DFT results

r2SCAN predicts that MgTi4Co5 (P4/mmm) has a formation energy from the elements of -0.32 eV/atom.
r2SCAN gives NpCo2Ge2 (I4/mmm) a calculated density of 10.22 g/cm³, a signed distance to the hull of all other phases (positive above) of -45 meV per atom, a cohesion energy of 4.76 eV/atom and a N(EF) of 0.51 per eV per atom.
r2SCAN gives Pt5B2 (C2/c) a mean imaginary relative permittivity ε″ due to interband transitions in the 800–2500 nm range of 50.8, an average 700–1350 nm optical absorption per particle volume for a small spherical nanoparticle in water of 4.5 μm² per μm³ and an average 400–700 nm optical absorption per particle volume for a small spherical nanoparticle in water of 17.9 μm² per μm³.
r²SCAN+rVV10 predicts that the Li2NiIn (331) surface (F-43m) (spin polarization neglected) has a surface energy σ of 1.07 J m⁻².
r²SCAN, from the Fermi surface predicts that α-Ti has a mean free-carrier plasma frequency ωpl of 3.97 eV. In experiments on it, the plasma energy is 2.52 eV (Drude fit by eye to infrared optical constants).
r2SCAN gives Th2N2Te (I4/mmm) a principal EFG component Vzz at N of 0.74 10²¹ V/m², an asymmetry parameter of the electric field gradient at the nitrogen site of 0.00 and a magnitude of e²qQ/h for ¹⁴N of 0.367 MHz.
HSE06 predicts that PbY2Te4 (P2/m) has a formation energy from the elements of -1.31 eV/atom.
ensemble Monte Carlo (on r²SCAN's valleys corrected by HSE06, with an input set by hand) gives OsAsP (P2/m) (bands: hse06, direction: fastest, kelvin: 300, field: 100, length: 50, mass: 0.24) (remark: with an input chosen by hand) a peak electron drift velocity of 1.19 10⁷ cm/s, an E-field to attain 90% of max. electron velocity of 44 kV/cm, a drop in electron drift velocity from its peak to its value at twice the peak field of 17 %, an electron drift velocity under an applied field of 100 kV/cm of 1.09 10⁷ cm/s, a mean electron energy ⟨E⟩ (F = 100 kV/cm) of 0.265 eV and a transient electron drift velocity averaged over the initial 50 nm at 100 kV/cm of 1.55 10⁷ cm/s.
r²SCAN+rVV10 predicts that zinc blende MgSe (F-43m) has a calculated density of 3.29 g/cm³ and a cohesion energy of 3.71 eV/atom. Measurements on MgSe (cubic) find a density of 4.2 g/cm³. Measurements on MgSe (phase not stated) find a cohesive energy of 662 kJ/mol, or 3.43 eV per atom (heats of formation).
HSE06, on the structure from r²SCAN, of the electrons alone, at long wavelengths predicts that Mg2MnSnO6 (R3) has a refractive index of 2.051 and a linear birefringence of 0.172.
r2SCAN predicts that OsAl3 (P63/mmc) has an average volume per atom of 15.4 Å³/atom.
r2SCAN predicts that CaMgZnAs2 (P3m1) (temperature: 300) has a largest eigenvalue of κ_lat (r2SCAN, phonon BTE, T = 300 K) of 4.85 W/m·K, a r2SCAN-BTE orientationally averaged lattice thermal conductivity at 300 K in the isotopically pure limit of 4.41 W/m·K, a fractional four-phonon contribution to the inverse lifetime of heat-carrying phonons at 300 K from Boltzmann transport theory at the r2SCAN level of 9.8 %, a κ-weighted median phonon MFP (r2SCAN, BTE, 300 K) of 20.1 nm, a r2SCAN-BTE κl ∥ a at 300 K of 4.85 W/m·K and a b-axis lattice thermal conductivity at 300 K from the Boltzmann transport equation with r2SCAN of 4.85 W/m·K.
Boltzmann equation in r²SCAN+rVV10 predicts that ScSbS3 (P21/m) has a wave-like tunneling fraction of the lattice thermal conductivity at 300 K from the Boltzmann transport equation with r2SCAN of 3.67 %, a ratio of maximum to minimum directional lattice thermal conductivity at 300 K from the Boltzmann transport equation with the r2SCAN functional of 6.65, a smallest principal value of the lattice thermal conductivity tensor at 300 K from r²SCAN with van der Waals interactions of 1.31 W/m·K, a mean relative phonon linewidth at 300 K (dispersion-corrected r2SCAN) of 1.7 % and a mean κ_lat at T = 300 K obtained by solving the phonon Boltzmann equation with r2SCAN force constants of 5.21 W/m·K.
r²SCAN+rVV10 gives ZnInAsTe (R3m) a largest eigenvalue of κ_lat (r2SCAN, phonon BTE, T = 300 K) of 13.22 W/m·K.
r2SCAN predicts that CsAsF4 (P21) has an average volume per atom of 20.9 Å³/atom. Experiment gives it a volume of 21.10 Å³/atom (diffraction).
PBE0 gives ScGaO3 (C2/m) a computed minimum direct band gap of 6.06 eV, a calculated density of 4.59 g/cm³ and a signed distance to the hull of all other phases (positive above) of -10 meV per atom.
r²SCANh, of the electrons alone, at long wavelengths gives ScPaS4 (R-3m) a linear birefringence of 0.093 and a refractive index of 3.109.
r²SCAN+U gives NiV11O18 (P1) a formation energy from the elements of -2.42 eV/atom.
r2SCAN predicts that Ti6C2O (C2/m) has a calculated density of 4.71 g/cm³, a signed distance to the hull of all other phases (positive above) of 60 meV per atom, a cohesion energy of 6.24 eV/atom and a N(EF) of 0.77 per eV per atom.
r²SCAN+rVV10, from the optical spectrum gives Hf3ZnN (Cmcm) a plasma frequency ωp of the free electrons of 3.91 eV.
r²SCAN's bands fitted to HSE06's (with spin-orbit coupling) gives K2Te3 (Pnma) (temperature: 600, bands: hse06, carriers: electrons, doping: 19) a band gap used in the calculation (HSE06 with spin-orbit coupling) of 1.22 eV.
G0W0 with the Wannier-Mott model (from r²SCAN) predicts that SrMg2As2 (P-3m1) has a lowest zero-momentum exciton energy EX (G0W0/BSE) of 2.69 eV.
r2SCAN predicts that Cd2PbSiP4 (I-4) has a magnetic moment per atom of 0.00 Bohr magnetons per atom.
r2SCAN gives Sr2CuCoN2 (P42/mnm) an average volume per atom of 17.1 Å³/atom.